DFT results

AcGaO [I4_1/amd] by r2SCAN+rVV10 → net moment 0.00 μB per atom
LuAgCdSe3 [Imm2] by GGA-PBEsol → calculated least direct gap 0.54 eV
MgUB2O7 [Pbcm] by r²SCAN (remark: without LO-TO splitting) → top optical phonon 1518 cm⁻¹
Na2LiSbSe3 [P213] by r2SCAN+rVV10 → net moment 0.00 μB per atom
ZrNi2Ir [P4/mmm] by r²SCAN → largest atomic moment 0.25 μB, magnetisation 0.09 T, size of the spin polarisation at Fermi level 56 %, lead of parallel spins over the best other order 4.4 meV per magnetic atom
8H-ZnS by Boltzmann equation in r2SCAN → share of the lattice thermal conductivity that is tunnelling between modes at 300 K by the Boltzmann equation in r2SCAN 1 %, mean lattice thermal conductivity in r2SCAN at 300 K 27.1 W/(m K), ratio of the best direction's lattice thermal conductivity to the worst's at 300 K by the Boltzmann equation in r2SCAN 1.25, lattice thermal conductivity in its worst direction at 300 K by the Boltzmann equation in r2SCAN 23.25 W/(m K), mean width of the phonons, as a share of their frequency, at 300 K by the Boltzmann equation in r2SCAN 1.8 % [measured: ZnS (F-43m): thermal conductivity 27 W/(m K) (m-ZnS grade)]
Pd9Al16 [Fm-3m] by r²SCAN → energy of formation -0.68 eV per atom
Pb2VO2(SeO3)2Cl [P2_1] by r²SCAN → volume 15.9 Å³ per atom [measured: volume 15.75 Å³/atom (293 K, diffraction)]
C2H [P-3m1] by time-dependent r2SCAN → main peak of electron energy loss by TDDFT 28.6 eV
K4Mg4H3F9 [Pm-3n] by r2SCAN, Reuss's bound at 300 K → Reuss bulk modulus at 300 K by r2SCAN 60.1 GPa
Ti3Fe4Os2Si3 [I4/mmm], temperature: 300 by Boltzmann equation in PET-OMat (on a structure that the potential relaxed and DFT didn't) → mean lattice thermal conductivity at 300 K by the Boltzmann equation in a learned potential 17.20 W/(m K), lattice thermal conductivity in its best direction at 300 K by the Boltzmann equation in a learned potential 20.80 W/(m K), lattice thermal conductivity in its worst direction at 300 K by the Boltzmann equation in a learned potential 9.80 W/(m K), ratio of the best direction's lattice thermal conductivity to the worst's at 300 K by the Boltzmann equation in a learned potential 2.12, mean lattice thermal conductivity with one isotope of each element at 300 K by the Boltzmann equation in a learned potential 18.00 W/(m K), mean width of the phonons, as a share of their frequency, at 300 K by the Boltzmann equation in a learned potential 0.4 %
HfGa2 [Imma] by r²SCAN → resistivity at 300 K of a square wire 8 nm wide in r2SCAN 51.9 μΩ cm